According to LDA, CuAlS2 in P63/mmc (remark: without LO-TO splitting) has a maximum zone-center phonon frequency (no LO-TO splitting) of 508 1/cm. In the lab, CuAlS2 (I-42d) shows a highest zone-centre phonon of 446 cm⁻¹ (single crystal, 300 K, Raman scattering).
At the r2SCAN level, the Ba-Au-Sn compound BaAu$_{2}$Sn$_{2}$ in I4/mmm, no. 139 (sheared by +1.5% between the [110] and [001] axes) (remark: without LO-TO splitting) shows a maximum zone-center phonon frequency (no LO-TO splitting) of 136 1/cm.
According to rVV10, 3R-niobium diselenide in R3m, no. 160 ((0001)-plane biaxial strain: -0.5%) (remark: without LO-TO splitting) has a maximum zone-center phonon frequency (no LO-TO splitting) of 268 1/cm.
According to MACE-MPA-0 (machine-learned potential), Ge4S7O in P1 (remark: without LO-TO splitting) has a maximum zone-center phonon frequency (no LO-TO splitting) of 683 1/cm.
At the PBEsol level, Ge$_{5}$N$_{8}$Sn in F-43m, no. 216 ((001)-plane biaxial strain: -0.8%) (remark: without LO-TO splitting) shows a maximum zone-center phonon frequency (no LO-TO splitting) of 890 1/cm.
At the rVV10 level, stannous bromide (SnBr$_{2}$) in C2/m, no. 12 (+1.5% [100] uniaxial strain, lateral dimensions fixed) (remark: without LO-TO splitting) shows a maximum zone-center phonon frequency (no LO-TO splitting) of 152 1/cm.
At the PET-OMAD-S (machine-learned potential) level, Ti2MoAu in Ama2 (remark: without LO-TO splitting) shows a maximum zone-center phonon frequency (no LO-TO splitting) of 311 1/cm.
At the r2SCAN level, Ta3Cr in P4/mmm (-1% biaxial strain in the (100) plane) (remark: without LO-TO splitting) shows a maximum zone-center phonon frequency (no LO-TO splitting) of 262 1/cm.
At the PBEsol level, tantalum niobium phosphide (TaNb$_{2}$P$_{3}$) in I4$_{1}$md, no. 109 (remark: without LO-TO splitting) shows a maximum zone-center phonon frequency (no LO-TO splitting) of 397 1/cm.
At the r2SCAN level, Mg2Zn2S3Se in Pm (+1.6% uniaxial strain along [010], other dimensions held) (remark: without LO-TO splitting) shows a maximum zone-center phonon frequency (no LO-TO splitting) of 348 1/cm.
According to PBEsol, BiPSc$_{2}$ in P6$_{3}$/mmc, no. 194 (remark: without LO-TO splitting) has a maximum zone-center phonon frequency (no LO-TO splitting) of 337 1/cm.
According to PET-OMat-S+D3(BJ) (machine-learned potential), CdGa4Bi4Se in R3m (remark: without LO-TO splitting) has a maximum zone-center phonon frequency (no LO-TO splitting) of 219 1/cm.
According to LDA, As$_{2}$CsMg$_{4}$P in P4/mmm, no. 123 (at a pressure of 4.5 GPa) (remark: without LO-TO splitting) has a maximum zone-center phonon frequency (no LO-TO splitting) of 344 1/cm.
According to SevenNet-l3i5 (machine-learned potential), YScCd in I4mm (remark: without LO-TO splitting) has a maximum zone-center phonon frequency (no LO-TO splitting) of 152 1/cm.
At the r2SCAN+D3(BJ) level, zinc aluminate spinel (remark: without LO-TO splitting) shows a maximum zone-center phonon frequency (no LO-TO splitting) of 789 1/cm. Measurements on it find a highest zone-centre phonon of 758 cm⁻¹ (single crystal, Raman).
According to PBEsol, Ba$_{3}$Bi$_{2}$Ca$_{3}$H$_{3}$Sb in R32, no. 155 (remark: without LO-TO splitting) has a maximum zone-center phonon frequency (no LO-TO splitting) of 844 1/cm.